DFT results

Within r²SCAN+rVV10, NbThGe<sub>2</sub> (012) (space group Pnma) is found to have a surface energy of 1.59 J m-2. Within DFT (r2SCAN), Th2NiRu (space group Fm-3m) is found to have a density ρ of 11.89 g/cm^3, an energy above the lowest-energy combination of other phases of 234 meV/atom, a cohesion energy of 5.96 eV/atom and a N(E<sub>F</sub>) of 0.91 per eV per atom. Ni<sub>3</sub>Te<sub>2</sub> (space group P2<sub>1</sub>/m) was studied in DFT (r2SCAN), where its density ρ equals 8.27 g/cm^3, its energy above the lowest-energy combination of other phases equals 13 meV/atom, its cohesion energy equals 3.85 eV/atom and its N(E<sub>F</sub>) equals 0.74 per eV per atom. CsBS<sub>2</sub> (space group Immm) was studied in DFT (r2SCAN), where its density ρ equals 2.75 g/cm^3, its energy above the lowest-energy combination of other phases equals 51 meV/atom and its cohesion energy equals 4.17 eV/atom. Within r²SCAN+U, iron antimonate (space group I4<sub>1</sub>md) is found to have a ΔH<sub>f</sub> of -1.69 eV/atom. Within DFT (r2SCAN), CoHfGe<sub>2</sub> (space group Pbam) is found to have a maximum magnetic moment on an individual atom of 1.04 μ_B, a spontaneous magnetization of 0.00 T, a spin polarization ratio at the Fermi energy (absolute value) of 0.00 % and an energy by which FM order is favored over the best competing order of -7 meV per magnetic atom. Within r²SCAN+rVV10, HgCs<sub>2</sub>SiTe<sub>4</sub> (space group I-42m) is found to have a ΔH<sub>f</sub> of -0.68 eV/atom. Within DFT (r2SCAN), RhNb<sub>8</sub> (space group I4/mmm) is found to have a B<sub>0</sub> of 192 GPa. The (001) surface of Nd4GeS3 (space group I4/mmm) was studied in r²SCAN+rVV10, where its surface energy equals 0.88 J m-2. Ta<sub>16</sub>RhBa<sub>7</sub>O<sub>48</sub> (space group C2/m) was studied in r²SCANh, where its magnetic moment per atom equals 0.01 μB/atom. AlGaN<sub>2</sub> (space group Pmc2<sub>1</sub>) was studied in DFT (r2SCAN), where its flatness of the crystal's equilibrium form equals 1.06, its Wulff-averaged surface energy equals 2.365 J m-2 and its ΔE<sub>f</sub> (5 nm particle) equals -0.926 eV/atom. Al<sub>16</sub>Pd<sub>7</sub>Zr<sub>6</sub> (space group Fm-3m) was studied in DFT (r2SCAN), where its magnetic moment per atom equals 0.00 μB/atom. rock-salt SrTe (space group Fm-3m) was studied in r²SCAN+rVV10, where its ΔH<sub>f</sub> equals -2.04 eV/atom. Pb<sub>3</sub>Sr<sub>9</sub>O<sub>2</sub> (space group P-3m1) was studied in the study of doping limits (r²SCAN, against HSE06's band edges), where its n-type doping limit (E<sub>CBM</sub> − E<sub>F</sub>) equals -0.06 eV and its p-type pinning level E<sub>pin</sub> − E<sub>VBM</sub> equals -0.44 eV. ZnMg<sub>2</sub>O<sub>3</sub> (space group Cmc2<sub>1</sub>) was studied in HSE06 with spin-orbit coupling where it matters, over all directions, where its electron effective mass equals 0.35 m_e. Within DFT (r2SCAN), HgCu<sub>2</sub>Tm<sub>2</sub> (221) (space group P4/mbm) is found to have a surface energy of 1.34 J m-2. Mn<sub>5</sub>Si<sub>2</sub> (space group P4<sub>1</sub>2<sub>1</sub>2) was studied in DFT (r2SCAN), where its ΔH<sub>f</sub> equals -0.24 eV/atom. Ru<sub>2</sub>CaSr<sub>3</sub>O<sub>9</sub> (space group P2<sub>1</sub>/c) was studied in DFT (r2SCAN), where its B<sub>0</sub> equals 138 GPa. HgHf<sub>15</sub>C<sub>8</sub>N<sub>8</sub> (space group P1) was studied in DFT (r2SCAN), where its density ρ equals 13.09 g/cm^3, its energy above the lowest-energy combination of other phases equals 153 meV/atom, its cohesion energy equals 7.44 eV/atom and its N(E<sub>F</sub>) equals 0.21 per eV per atom. Within DFT (r2SCAN), LiSr3RuO6 (space group R-3c) is found to have a density ρ of 5.21 g/cm^3, an energy above the lowest-energy combination of other phases of -64 meV/atom and a cohesion energy of 5.22 eV/atom. When UCr2O6 (P-31m) is measured, the volume is 11.07 Å³/atom (diffraction). UCr<sub>2</sub>O<sub>6</sub> (space group P-31m) was studied in r²SCAN+rVV10, where its V/N equals 11.0 Å³/atom. Al<sub>24</sub>CoB<sub>7</sub>N<sub>32</sub> (space group P1) was studied in PBE0 (remark: the magnetic order is undecided), where its magnetic moment per atom equals 0.06 μB/atom. Within DFT (r2SCAN), Au<sub>5</sub>MgNa (space group I-4m2) is found to have a magnetic moment per atom of 0.00 μB/atom. Within DFT (r2SCAN), MgLiKTe<sub>2</sub> (space group I-4m2) is found to have a theoretical electronic band gap of 2.84 eV.